DFT results

## Na2KP (Pmmn), (010) slab, 6.4 Å slab
GGA-PBEsol results
electron affinity: 2.3 eV

## ordered Ta0.5Nb0.5B (P4/mmm)
HSE results
average volume per atom: 12 A^3/atom

## Cs4TeHI (I4mm), (100) slab, 14.1 Å slab
GGA-PBEsol results
ionization potential (IP): 2.8 eV

## Zn8Ag3La3 (C2/m)
vdW-DF results
density of states N(E) averaged over approximately EF ± 0.4 eV: 0.564 states/eV per atom

## Hf2ZrIn3 (Cmmm), (010) surface, 6.6 Å film
WC results
remark: doubtful: it includes the strain energy of another functional's geometry
surface energy σ: 1.5 J/m²

## TlBr (P63/mmc), (10-10) slab, 11.6 Å slab
sX-LDA results
theoretical bandgap: 2.8 eV
measured: bulk TlBr (Pm-3m): band gap 2.68 eV

## ordered Ba0.5Ca1.5LaN2 (Pm)
rev-vdW-DF2 results
density of states N(E) averaged over approximately EF ± 0.4 eV: 0.270 states/eV per atom
energy relative to the composition-weighted average of Ca2LaN2 and Ba2LaN2 in their R-3m forms: 11.47 meV/atom

## Chevrel-phase Mo3Te4, Ag_Mo center, 1 out of 12
GGA-PBEsol results
energy of substitution: 1.3 eV